r²SCAN gives PbSnO3 in P4mm a calculated band-gap energy of 2.0 eV. Measurements on PbSnO3 (Fd-3m) find a band gap of 2.8 eV (powder, UV-vis diffuse reflectance).
r²SCAN+rVV10 gives Ge2SeTe in P21/m (+3.6% shear strain between [010] and [100]) a calculated band-gap energy of 0.3 eV.
vdW-DF2 predicts that Hf2ZrSe3Te3 in Cm (-1% uniaxial strain along [010]) has a calculated band-gap energy of 0.0 eV.
GGA-PBE predicts that 14H-SiC in P3m1 has a calculated band-gap energy of 1.8 eV. In experiments on SiC (6H, P63mc), the band gap is 2.86 eV (298 K, indirect).
HSE gives CsRbSnI6 in F-43m (+0.75% uniaxial strain along [111]) a calculated band-gap energy of 0.7 eV.
PBE0@PBE predicts that LuSi2TaO8 in I-4m2 (on the lattice of LaSi2TaO8) has a calculated band-gap energy of 5.9 eV.
PBEsol0 gives LiF in Fm-3m a calculated band-gap energy of 12.1 eV. Experimentally, it has a band gap of 13.6 eV (NaCl structure).
GLLB-SC predicts that RbKSn2O3 in R-3m (+0.5% biaxial strain in the (0001) plane) has a calculated band-gap energy of 2.3 eV.
GGA-PBE gives Li2NiZrO4 in C2/m a calculated band-gap energy of 1.3 eV.
GGA-PBE gives NaMnAs in P4/nmm a calculated band-gap energy of 0.3 eV.
HSE06@PBE gives AlB5N6 in Cm a calculated band-gap energy of 4.0 eV.
GGA-PBE predicts that CdMn5Se6 in C2/m (remark: not the ground state) has a calculated band-gap energy of 0.0 eV.
WC predicts that Ga2TeSe in Fmmm (-1% biaxial strain in the (001) plane) has a calculated band-gap energy of 0.0 eV. Experimentally, GaTe0.5Se0.5 (alloy, monoclinic, C2/m) has a band gap of 1.8 eV (nanostructure, photoluminescence).
GGA-PBE gives Au2SnS3 in Cc a calculated band-gap energy of 1.2 eV.
GGA-PBE gives cubic ZnS (+1.5% biaxial strain in the (001) plane) a calculated band-gap energy of 1.9 eV. As measured, unstrained ZnS (cubic, F-43m) has a band gap of 3.8 eV (single crystal).
GGA-PBEsol gives Pt2NI in P-4m2 a calculated band-gap energy of 0.0 eV.